Cu5Sn [R32] by r2SCAN -> DOS within ~0.2 eV of E_F 0.270 states/eV per atom
CaLaZn3In [P3m1], at the lattice parameters of BaLaZn3In by HSE06 -> calculated energy gap 0.0 eV
Ag3PS4 [P-43m], +1.5% biaxial strain in the (111) plane by CAM-B3LYP -> V/N 23 Å3/atom [expt.: unstrained Ag3PS4 (Pmn21): volume = 21.32 Å³/atom (diffraction)]
P3S3O2 [I4/mmm] by rVV10 -> enthalpy of formation -0.2 eV per atom
CsBeP [P4/nmm] by r2SCAN -> orientationally averaged effective hole mass (harmonic average) 0.318 m_0
LiScPtSn [F-43m], ε_biax = +3% in the (001) plane by LDA -> calculated energy gap 0.8 eV
TeSeO6 [R-3], uniaxial strain ∥ [0001]: +1.2% by r2SCAN -> elastic strain energy 1.216 meV/atom, tension-positive uniaxial stress 3.140 GPa
VRu2Zn [P4/mmm] by MACE-MPA-0 (machine-learned potential) -> compression modulus 228 GPa
ZrSn2Se6 [P-3m1] by HSE06+D3(BJ) -> lowest optical phonon frequency at Γ (imaginary shown as negative) 24.97 cm-1
ScZn3AlO6 [R3m] by evGW0@PBEsol -> calculated minimum direct band gap 4.299 eV
indium monoantimonide (InSb) [P4/nmm] by r2SCAN+rVV10 -> V/N 29 Å3/atom [expt.: InSb (F-43m): volume = 33.85 Å³/atom (diffraction)]
Ag2CuVTe4 [P-42m] by PBEsol (remark: doubtful) -> m_e* 1.58 m_0